Computed values

Task: estimate the hybrid DFT (HSE06) result for Zr on Y's site in NaY(PO4)F (space group C2/m).
Answer: donor level (0/+) above Ev 5.30 eV, donor level (0/+) below Ec 2.22 eV, acceptor level (-/0) above Ev 6.99 eV and acceptor level (-/0) below Ec 0.52 eV

Q: What does DFT (r2SCAN) give for EuFe4P12 (space group Im-3)?
A: The cell volume per atom is 13.9 Å³/atom.

Q: What does r²SCAN+rVV10 with HSE06 band edges give for bromine-site sulfur in Rb2OHBr (space group P21/m)?
A: The zero-phonon line energy E_ZPL for capture of an electron by the defect with charge 0 is 2.66 eV, the Franck-Condon shift dFC for capture of an electron by a center of charge 0 is 0.71 eV, the average phonon energy for electron capture in charge state 0 is 44 meV, the classical electron capture barrier ΔEb (initial charge 0) is 1.34 eV, the peak photon energy emitted if electron capture by the 0 charge state is radiative is 1.95 eV and the emission FWHM at 300 K for electron capture in charge state 0 is 0.50 eV.

Task: estimate the DFT (r2SCAN) result for the (010) face of In6PdRhBa2 (space group Immm) (2 In termination above Ba2RhPdIn2).
Answer: surface formation energy 0.73 J/m2

Q: What does r²SCAN with HSE06 band edges give for indium-site erbium in GaInBaF6 (space group P3m1) (under the most favorable growth conditions for the defect) (remark: further charges may be stable)?
A: The defect formation energy at the valence band maximum (q = +2) is -1.59 eV, the defect formation energy at the valence band maximum (q = +1) is 1.61 eV and the defect formation energy at the valence band maximum (q = 0) is 3.33 eV.

Q: What does r²SCAN with HSE06 band edges give for scandium-site cobalt in Sc2Se3 (space group C2/m) (Wyckoff position 4g (0, 0.33, 0), chemical potential limit giving the lowest defect formation energy)?
A: The defect formation energy at the valence band maximum (q = +1) is 1.28 eV, the defect formation energy at the valence band maximum (q = 0) is 1.01 eV, the defect formation energy at the valence band maximum (q = -1) is 1.60 eV and the defect formation energy at the valence band maximum (q = -2) is 2.74 eV.

Q: What does r²SCAN with HSE06 band edges give for a lanthanum antisite on the zinc site in AlZnLa3S7 (space group P63) (under the most favorable growth conditions for the defect)?
A: The defect formation energy at mid-gap is 1.64 eV.

Q: What does hybrid DFT (HSE06) give for oxygen-site sulfur in tetragonal GeO2?
A: The emission FWHM at 300 K for electron capture in charge state +1 is 0.65 eV.

In the lab, CaSb2O6 (P-31m) shows a band gap of 5.0 eV (powder, optical).
Task: estimate the DFT (r2SCAN) result for PbSb2O6-type CaSb2O6 (space group P-31m).
Answer: calculated direct band gap 4.01 eV and calculated band gap in the presence of spin-orbit coupling 3.67 eV

Q: What does DFT (r2SCAN) give for the (0001) surface of Y4Rh9Ge5 (space group R-3m) (ending in half a plane of Ge over Y)?
A: The work function Φ is 3.10 eV.

Task: estimate the r²SCAN+U result for pyrochlore Mn2Y2O7.
Answer: energy above the hull (EAH) 0.0 meV atom⁻¹ and D_calc 5.45 g/cm^3

Task: estimate the r²SCAN with HSE06 band edges result for oxygen-site fluorine in WLu2O6 (space group P212121) (at (0.09, 0.84, 0.03) on Wyckoff site 4a, growth optimized to form this defect).
Answer: defect formation energy at mid-gap -0.59 eV